We ran r²SCAN on a (02-21) slab of LaWN₃ [R3c] and found that its surface formation energy is 1.46 J m-2.

We ran HSE06 on YSb3S6 [P21/m] and found that its theoretical direct band gap is 1.53 eV.

We ran r²SCAN on a (112) slab of ReRh₂Pt₂ [C2/m] and found that its E_vac − EF is 5.33 eV.

We ran r²SCAN on ordered Ga₀.₅Al₀.₅Sb [P-4m2] and found that its ΔEf is -0.25 eV atom⁻¹.

We ran HSE06 on Hf7TiO16 [P1] and found that its ΔEf is -3.54 eV atom⁻¹.

When ZrS2 (hexagonal, P-3m1) is measured, the density is 3.87 g/cm³. When 1T-ZrS₂ (nonmagnetic calculation) is calculated with r²SCANh, the theoretical direct band gap is 2.59 eV and the mass per unit volume is 3.59 g/cm3.

When BaFeF4 [Cmc21] is calculated with PBEsol+DMFT at 600 K, paramagnetic, the largest single-axis instantaneous local moment from dynamical mean-field theory is 3.93 μ_B, the largest long-lived local moment along one axis in paramagnetic DMFT is 3.92 μ_B and the PM-phase electronic gap within DMFT is 5.4 eV.

When BaCu₃S₃ [Pm-3n] is calculated with r²SCAN+rVV10, the ΔEf is -0.93 eV atom⁻¹.

When a (110) slab of chalcopyrite ZnGeSb₂ is calculated with r²SCAN+rVV10, the surface formation energy is 0.71 J m-2.

When Mg₂NF [I4₁/amd] is calculated with r²SCAN, the magnetic moment per atom is 0.00 Bohr magnetons per atom.

When Ca₂GaSbN₄ [Pmn2₁] is calculated with r²SCAN, the magnetic moment per atom is 0.00 Bohr magnetons per atom.

Measurements on Al (Fm-3m) find a volume of 16.41 Å³/atom (diffraction). When Al [Fm-3m] is calculated with r²SCAN, the average volume per atom is 15.9 Å3/atom.